Q: What does GFN1-xTB (tight binding) give for SnSi3CGe3 (Cm)?
A: The mean atomic volume is 20.5 Å3/atom.

Task: estimate the DFT-PBEsol result for V3Al2N (P4132) (+3% biaxial strain in the (001) plane).
Answer: mean atomic volume 12.3 Å3/atom

Task: estimate the DFT-PBEsol result for Ba2ZnSb2 (Ibam, orthorhombic) (+0.5% biaxial strain parallel to (001)).
Answer: mean atomic volume 34.9 Å3/atom
When unstrained Ba2ZnSb2 (Ibam) is measured, the volume is 35.37 Å³/atom (200 K, diffraction).

Task: estimate the DFT-PBE result for GaAl4PAs4 (R3m) (+2% biaxial strain in the (0001) plane).
Answer: mean atomic volume 23.7 Å3/atom